We ran HISS on Y<sub>2</sub>AgSe(001) [Cmcm, #63] (4.1 Å thin film) and found that its workfunction is 3.1 eV.
When Ag<sub>2</sub>CdSiS<sub>4</sub> [I-42m, #121] is calculated with PBEsol, the frequency of the lowest Γ-point optical mode (negative values denote imaginary frequencies) is 36.93 1/cm.
We ran HSE06 on HfCrS<sub>2</sub>Te<sub>2</sub> [P2/m, #10] and found that its theoretical bandgap energy is 0.0 eV.
When La on the Mo site in WC-type MoN (dopant: La, 5.56%) is calculated with r2SCAN, the density of states within about 0.4 eV of the Fermi energy is 0.475 states/eV per atom.
We ran PET-OMat-S (machine-learned potential) on Ni<sub>3</sub>CuAl<sub>2</sub> [P4/mmm, #123] and found that its C<sub>11</sub> is 169.2 GPa, its C<sub>12</sub> is 172.9 GPa, its C<sub>13</sub> is 141.3 GPa, its C<sub>33</sub> is 222.2 GPa and its C<sub>44</sub> is 110.8 GPa.
We ran SevenNet-0 (machine-learned potential) on Pb on the Ag site in AgCu<sub>2</sub>MnSe<sub>4</sub> [I-42m, #121] (1-in-4 replacement) and found that its ΔE<sub>sub</sub> is -0.6 eV.
We ran r²SCAN+D3(BJ)-ATM on the (100) surface of HfGeSe [P4/nmm] (7.4 Å film) (remark: doubtful: it includes the strain energy of another functional's geometry) and found that its γ<sub>surf</sub> is 1.4 J/m2.
We ran HSE06 on Cl on the F site (site 1 of 2) in CaIrO3-type NaCoF<sub>3</sub> (1-in-18 replacement) (remark: doubtful: the run may have ended in a false, metastable or unconverged electronic or spin state) and found that its ΔE<sub>sub</sub> is 2.7 eV.
We ran r2SCAN on the (10-10) surface of Nb2Co3Ge [P63/mmc] (12.6 Å film) and found that its average nearest-neighbor distance ⟨d<sub>NN</sub>⟩ is 2.420 Å, its extent of the slab's atomic coordinates along the surface normal is 11.25 Å and its smallest interatomic separation is 2.207 Å.
When SiN [Pnnm, #58] is calculated with PET-MAD-S 1.6 (machine-learned potential), the volume per atom is 12 Å^3/atom.
We ran AM05 on V-phase Sc<sub>2</sub>AlSi<sub>2</sub> and found that its density of states within about 0.4 eV of the Fermi energy is 0.384 states/eV per atom.
We ran PBEsol on a neutral La vacancy in LaRhAl5 [P4/mmm] (28-atom cell, from the pure elements) (remark: doubtful) and found that its formation enthalpy is 3.3 eV.
We ran SevenNet-0 (machine-learned potential) on neutral antisite Sb on the Sn sublattice in Pd<sub>3</sub>AuSn<sub>2</sub>Sb<sub>6</sub> [R-3, #148] (24-atom cell, chemical potentials of the pure elements) and found that its formation enthalpy is 0.0 eV.
When CaYTeSe [R3m, #160] is calculated with PET-OMAD-S (machine-learned potential), the C<sub>44</sub> is 48.31 GPa, the VRH Poisson's ratio is 0.263, the aggregate compressional wave velocity V<sub>P</sub> is 4.280 km/s, the transverse wave speed c<sub>T</sub> in a polycrystalline solid is 2.427 km/s and the Θ<sub>D</sub> (elastic) is 269.9 K.
When the (11-20) surface of Cd2ZnS2Te [P3m1] (4.1 Å film) is calculated with HSE03+SOC, the VBM depth below vacuum is 6.2 eV.
We ran PET-MAD-S 1.6 (machine-learned potential) on AgHg<sub>2</sub>InSeS<sub>3</sub> [Cm, #8] and found that its volume per atom is 26 Å^3/atom.
We ran MS-PBEl on Ag on the Ir site in L12 TaIr<sub>3</sub> (1-in-24 replacement) (remark: doubtful: it includes the strain energy of another functional's geometry) and found that its ΔE<sub>sub</sub> is 2.2 eV.
When a neutral In vacancy defect in In<sub>2</sub>GaAl<sub>4</sub>P<sub>7</sub> [Imm2, #44] (cell size N<sub>atoms</sub> = 28) is calculated with PBEsol (remark: doubtful), the total magnetic moment per cell is 0.993 Bohr magnetons.
We ran HSEsol on Ga substituting for Fe in cubic perovskite SrFeO3 [Pm-3m] (1 in 7) and found that its density of states within about 0.4 eV of the Fermi energy is 0.059 states/eV per atom, its spin polarization near E<sub>F</sub> is 86.90 %, its total magnetic moment per cell is 23 Bohr magnetons and its highest spin magnetic moment among all atomic sites is 3.372 Bohr magnetons.
When Cs<sub>2</sub>PbSbH(010) [P2<sub>1</sub>/m, #11] (9.3 Å thin film) is calculated with HISS, the theoretical min. direct gap is 0.465 eV.
We ran r2SCAN on BaFe<sub>2</sub>Al<sub>9</sub> [P6/mmm, #191] and found that its lattice constant a is 7.939 Å and its lattice parameter c is 3.950 Å. In experiments on it, a = 8.04 Å.
We ran PET-MAD-S 1.6 (machine-learned potential) on Y<sub>8</sub>Zn<sub>2</sub>In [C2/m, #12] and found that its Hill-averaged shear modulus G<sub>H</sub> is 28.08 GPa, its E<sub>Hill</sub> is 70.50 GPa, its VRH Poisson's ratio is 0.255, its aggregate compressional wave velocity V<sub>P</sub> is 4.064 km/s, its transverse wave speed c<sub>T</sub> in a polycrystalline solid is 2.329 km/s and its Θ<sub>D</sub> (elastic) is 254.0 K.
When a neutral Au vacancy in Na3AuIn2 [Fd-3m] (24-atom cell, from the pure elements) is calculated with PET-OMat-S (machine-learned potential), the formation enthalpy is 1.1 eV.
We ran r²SCAN+SOC on a neutral H interstitial defect in Ba<sub>3</sub>AlSn<sub>2</sub>O<sub>9</sub> [P-3m1, #164] (30-atom cell, chemical potentials of the pure elements) (remark: doubtful: it includes the strain energy of another functional's geometry) and found that its formation enthalpy is -1.7 eV.